compound	space group	case	lab value	method	remark	result
LaNi2P2	I4/mmm, no. 139	-	-	GGA-PBEsol	-	N(E) within ~0.4 eV of EF 0.435 states/eV per atom; highest zone-center phonon frequency of the computed cell 353.9 1/cm
BSe	R-3m, no. 166	ε_biax = +2% in the (0001) plane, all other strains zero	-	r2SCAN+D3(BJ)	-	energy relative to the unstrained structure 11.03 meV per atom; mean in-plane normal stress in the tension-positive convention 5.297 GPa
Al2GaMoSc2	C2/m, no. 12	strained +5.4% in shear between [010] and [100]	-	GGA-PBEsol	-	lowest zone-center optical phonon frequency (negative if imaginary) 121.3 1/cm
Be2Zr	P6/mmm, no. 191	-	-	PET-MAD-S 1.6 (machine-learned potential)	-	cell volume per atom 14 Å³/atom
Zr2PdNiCu2In2	P-4m2	-	-	revTPSS	-	cell volume per atom 16 Å³/atom
AgF6Ti	P-1, no. 2	+1.5% (001) biaxial strain	unstrained AgF6Ti (P-1): volume 14.10 Å³/atom (diffraction)	r²SCAN	-	cell volume per atom 14 Å³/atom
Ba2GeSiZn2	P-6m2, no. 187	in the Ba2Zn2SiSn lattice	-	GGA-PBEsol	-	lowest zone-center optical phonon frequency (negative if imaginary) 59.45 1/cm
GdHS	P63/mmc, no. 194	-	-	HSE	-	conduction-band effective mass 0.26 mₑ
I6Pb2V	C2/m, no. 12	-	-	PBEsol+SOC	-	maximum site-projected spin moment 2.621 Bohr magnetons; highest atom-resolved orbital moment mL in absolute value 0.021 Bohr magnetons
CrNiO3	R-3, no. 148	-	-	GGA-PBEsol	-	N(E) within ~0.2 eV of EF 0.557 states/eV per atom; isotropic shear modulus μ (Hill approximation) 83.44 GPa; modulus of elasticity (Hill average) 221.7 GPa; second-order elastic constant C11 339.2 GPa; second-order elastic constant C12 156.6 GPa; second-order elastic constant C13 163.9 GPa
OS5SbScZn2	P1, no. 1	-	-	r2SCAN+rVV10	-	formation energy per atom -1.1 eV per atom
Al2In3P4Sb	R3m	-	-	SevenNet-l3i5 (machine-learned potential)	-	bulk modulus B0 58 GPa
Pd2CuGa	P4/mmm	-	-	GGA-PBEsol	-	Debye temperature ΘD from the average sound velocity 362.2 K
MoN	R3m, no. 160	in the TiN lattice	unstrained MoN (P63mc): band gap 0 eV (a metal, no gap)	HSE	-	theoretical E_gap 0.0 eV
RhAsSe	P213	-	RhAsSe (pyrite-type derivative): density 8.16 g/cm³ (298 K, X-ray density)	HSE	-	crystal density 8.175 g/cm³; avg. NN distance rNN 2.428 Å; lattice parameter a 5.931 Å; avg. distance from Se to its 4 NNs 2.476 Å
GeSSb2Te3	R3m, no. 160	-	-	r²SCAN	-	theoretical E_gap 0.3 eV
Mn2Fe7	P-31m	-	-	LDA	not the ground state; doubtful	N(E) within ~0.2 eV of EF 1.659 states/eV per atom
O8Se3Te	Ama2, no. 40	under uniaxial strain of -1% in the [010] direction	-	r2SCAN+D3(BJ)	-	cell volume per atom 15 Å³/atom
Br2HfN2Ti	P2/m, no. 10	-	-	r2SCAN+D3(BJ)	-	conduction-band effective mass 1.29 mₑ
Ni2B	I4/mcm	-1.2% uniaxial strain along [001]	-	HSE	-	N(E) within ~0.2 eV of EF 0.383 states/eV per atom; energy relative to the unstrained structure 1.240 meV per atom; uniaxial stress (+ tensile, − compressive) -3.405 GPa
AsAu2Ca2Sb	P3m1, no. 156	-	-	r²SCAN	without LO-TO splitting	ω_max(Γ) 201 1/cm
Sb3Sn	Pmm2, no. 25	-	-	r2SCAN+SOC	-	N(E) within ~0.4 eV of EF 0.414 states/eV per atom
Mg2Pd3Sb	P-3m1, no. 164	-	-	PET-OMat-S (machine-learned potential)	-	lowest zone-center optical phonon frequency (negative if imaginary) 70.57 1/cm
Ca4HgO5	I4/m, no. 87	-	-	MACE-MPA-0 (machine-learned potential)	-	lowest zone-center optical phonon frequency (negative if imaginary) 96.56 1/cm